## chalcopyrite As2CdSn, +1% uniaxial strain along [110]
DFT (r2SCAN) results
remark: without LO-TO splitting
maximum zone-center phonon frequency (no LO-TO splitting): 225 cm-1

## Hg3Zn3S2Te4 (P3m1)
MACE-MPA-0 (machine-learned potential) results
ΔHf: -0.32 eV/atom

## 3R-WS2 (R3m)
DFT-LDA results
remark: without LO-TO splitting
maximum zone-center phonon frequency (no LO-TO splitting): 436 cm-1
experiment: WS2 (P63/mmc): highest zone-centre phonon = 438 cm⁻¹ (at 300 K, by infrared reflectance, on a pressed pellet)

## BiCa2OSbSr2 (I4mm, tetragonal)
r2SCAN+D4+SOC results
atomic volume: 28.0 Å³/atom